compound, symmetry, experimental value, functional, remark, result
ZrRuSn, "P-62m, hexagonal", -, DFT (r2SCAN), -, unscreened plasma energy of free electrons 1.37 eV; least unscreened plasma energy over polarisations 1.06 eV; lowest plasmon 17.11 eV; sunlight absorbed by an opaque piece 49 %; daylight through a 10 nm film 16 %; width of hyperbolic range 0.00 eV
FeC3O3Se, "P-1, triclinic", -, r2SCAN+rVV10, -, "electrons per atom (filled shells, Fe 3d) 6.9; band centre from the valence band top (filled shells, Fe 3d) -1.69 eV; electrons per atom (filled shells, C 2p) 2.2; band centre from the valence band top (filled shells, C 2p) -5.77 eV; electrons per atom (filled shells, O 2p) 4.4; band centre from the valence band top (filled shells, O 2p) -6.06 eV"
Zr2Cu5Zn12, "R-3m, rhombohedral", -, DFT (r2SCAN), -, elastic constant (C11) 212 GPa; elastic constant (C12) 90.9 GPa; elastic constant (C13) 69.7 GPa; elastic constant (C33) 222 GPa; elastic constant (C44) 57.5 GPa; elastic constant (C14) -2.7 GPa
MoPt5, "Cmmm, orthorhombic", -, DFT (r2SCAN), -, elastic constant (C11) 370 GPa; elastic constant (C12) 225 GPa; elastic constant (C13) 219 GPa; elastic constant (C22) 367 GPa; elastic constant (C23) 224 GPa; elastic constant (C33) 364 GPa
BaMnF6, "Fm-3m, cubic", "BaMnF6 (BaGeF6 type, R-3m): density = 4.58 g/cm³ (X-ray density)", r2SCAN+U, -, energy above hull 90 meV/atom; density 3.01 g/cm³
NaHg6Tl, P4/mmm, -, DFT (r2SCAN), -, wavelength (dip in reflectance) 650 nm; reflectance (dip in reflectance) 46 %
YSc2Sn, "Cmcm, orthorhombic", -, DFT (r2SCAN), -, log moment slope with log volume 0.66; hydrostatic bulk modulus 64.9 GPa
SrIr2Al3, "Cmcm, orthorhombic", -, DFT (r2SCAN), "metallic, and in good metals electrons carry most of the heat", bulk over shear modulus 2.13; longitudinal sound speed 4.73 km/s; transverse sound speed 2.54 km/s; mean sound speed 2.84 km/s; Debye temperature 317 K; minimum lattice thermal conductivity 0.77 W/(m K)
CaAlOsO6, P-31c, -, hybrid DFT (HSE06), -, theoretical band gap 1.2 eV
C12H12N4O8P2Zn2, P21/c, "volume = 10.00 Å³/atom (100 K, diffraction)", r2SCAN+rVV10, -, volume 10 Å³/atom
C4H10DyN3O12, "P-1, triclinic", -, r2SCAN+rVV10, -, distance to the next valence band 0.01 eV
Zn28In, "I-43m, cubic", -, DFT (r2SCAN), -, volume 15 Å³/atom